Simulation summary

formula; space group; theory; formation energy from the elements [eV per atom]; lab value
trigonal copper monotelluride (CuTe); P3̄m1, trigonal; r2SCAN; -0.1; CuTe (Pmmn): formation enthalpy -0.122 eV per atom (give or take 0.016, at 298 K, from the electromotive force of cells)
Y2Te5O13; P-1; r2SCAN+rVV10; -1.9; -